First-principles data

SrGeF$_6$ in No. 225, -1.2% biaxial strain in the (111) plane by DFT-PBEsol → ε(0) 4.6
AgNiHf$_2$ in No. 225 by DFT (LDA) → DOS within ~0.2 eV of E$_F$ 1.066 states/eV per atom, mean carrier speed at the Fermi energy 3.647 10⁵ m/s
cubic BAs in No. 216, +1% uniaxial strain along [001] by DFT-PBEsol → atomic volume 13.7 A^3/atom [observed: unstrained BAs (F-43m): volume 13.63 Å³/atom (diffraction)]
Po$_3$TeCl$_4$ in No. 8 by PET-MAD-S 1.6+D3(BJ) (machine-learned potential) → atomic volume 30.2 A^3/atom
RbMgSb in P4/nmm by mBJ → CBM effective mass 0.32 m0
LiKPdH2 in I4mm by DFT-PBEsol → formation enthalpy -0.26 eV atom⁻¹
Be$_4$MgSSe$_4$ in No. 119 by DFT-PBEsol → lowest Γ-point phonon frequency excluding acoustic modes (imaginary reported as negative) 58.71 1/cm
RhPtW in No. 107 by DFT-PBEsol → DOS within ~0.2 eV of E$_F$ 0.716 states/eV per atom, mean carrier speed at the Fermi energy 5.223 10⁵ m/s, G$_{Hill}$ 140.5 GPa, isotropic Young's modulus in the Voigt–Reuss–Hill (VRH) scheme 363.3 GPa, single-crystal elastic constant C11 532.7 GPa, single-crystal elastic constant C12 121.0 GPa
Cu$_3$AuCa$_2$ in No. 8 by hybrid DFT (HSE06) → DOS within ~0.2 eV of E$_F$ 0.312 states/eV per atom
YC in R-3m, on the lattice of YB by PET-OMAD-S (machine-learned potential) (remark: without LO-TO splitting) → maximum zone-center phonon frequency (no LO-TO splitting) 508 1/cm
Rb$_2$SF$_4$Br$_2$ in No. 139 by MS2 (remark: doubtful: it includes the strain energy of another functional's geometry) → formation enthalpy -1.68 eV atom⁻¹
AgYSeS in No. 8 by WC → hole effective mass m$_h$* harmonically averaged over directions 0.379 m0
Zr$_2$HfS$_2$Se$_4$ in No. 156 by PET-OMAD-S+D3(BJ) (machine-learned potential) (remark: without LO-TO splitting) → maximum zone-center phonon frequency (no LO-TO splitting) 330 1/cm
InAlLa$_2$Mg$_4$O$_2$ in No. 139 by DFT (r2SCAN) → DOS within ~0.2 eV of E$_F$ 0.206 states/eV per atom
HfThBr8 in #119 by r2SCAN+D3(BJ)+SOC → computed min. direct gap 2.780 eV
Cu$_2$ScCaGe$_2$ in No. 164 by DFT (r2SCAN) → DOS within ~0.2 eV of E$_F$ 0.404 states/eV per atom, orientationally averaged unscreened plasma frequency 3.525 eV, in-plane Drude plasma frequency 3.826 eV, Drude plasma frequency for light polarized along c 2.829 eV, orientation-averaged ρλ product 19.62 10⁻¹⁶ Ω m², basal-plane ρλ 17.79 10⁻¹⁶ Ω m²
PdYP in No. 194, +1% biaxial strain in the (0001) plane by DFT (LDA) → DOS within ~0.2 eV of E$_F$ 0.358 states/eV per atom, strain energy 2.871 meV per atom, mean biaxial stress (tension positive) 2.839 GPa
VKF$_2$Cl$_2$ in No. 123 by DFT-PBEsol → magnetic moment per atom 0.33 Bohr magnetons per atom
IrZn$_3$ in No. 139 by DFT (r2SCAN) → atomic volume 13.6 A^3/atom
ZnBeMgTe$_3$ in No. 156 by PET-MAD-S 1.6 (machine-learned potential) (remark: without LO-TO splitting) → maximum zone-center phonon frequency (no LO-TO splitting) 453 1/cm
RhMnTiGe in No. 216 by DFT (r2SCAN) → formation enthalpy -0.54 eV atom⁻¹
Sn$_2$Pb$_3$S$_2$Se$_3$ in No. 160, -1.5% biaxial strain in the (11-20) plane by rMS-RPBEl → strain energy 2.994 meV per atom, mean biaxial stress (tension positive) -1.281 GPa
Sn$_2$Ca$_2$SiP in No. 99 by PET-MAD-S 1.6 (machine-learned potential) → single-crystal elastic constant C44 20.56 GPa, Poisson's ratio from the Hill-averaged bulk and shear moduli 0.290, aggregate compressional wave velocity V$_P$ 4.170 km s⁻¹, aggregate shear-wave velocity V$_S$ 2.267 km s⁻¹, Debye temperature Θ$_D$ from the average sound velocity 252.1 K
SnCuHf in No. 186 by PET-OMat-S (machine-learned potential) → formation enthalpy -0.26 eV atom⁻¹